We ran r2SCAN on tetragonal Ca15FeS16 (I4/mmm) and found that its average volume per atom is 22.7 Å^3/atom.
When Zn16SeS15 (I-43m) is calculated with r2SCAN, the average volume per atom is 19.8 Å^3/atom.
Experimentally, TiB2 (P6/mmm) has a volume of 8.55 Å³/atom (diffraction). When AlB2-type titanium diboride (P6/mmm) is calculated with r2SCAN+rVV10, the average volume per atom is 8.5 Å^3/atom.
When Zn16S15Cl (I-43m) is calculated with r2SCAN, the average volume per atom is 20.0 Å^3/atom.
Experiment gives HfB2 (P6/mmm) a volume of 9.90 Å³/atom (diffraction). We ran r2SCAN+rVV10 on hexagonal hafnium diboride and found that its average volume per atom is 9.8 Å^3/atom.
We ran r2SCAN on cubic Cu26Au (Fm-3m) and found that its average volume per atom is 11.7 Å^3/atom.
Experiment gives ScAu2In (Fm-3m) a volume of 18.73 Å³/atom (diffraction). We ran r2SCAN on cubic ScAu2In (Fm-3m) and found that its average volume per atom is 19.1 Å^3/atom.
When triclinic Na7Lu8PtS16 (P1) is calculated with HSE06, the average volume per atom is 22.0 Å^3/atom.
We ran r2SCAN on AlSi31 (I-43m) and found that its average volume per atom is 20.3 Å^3/atom.
When wolframite-type ScTaO4 (P2/c) is calculated with r2SCAN, the average volume per atom is 11.7 Å^3/atom.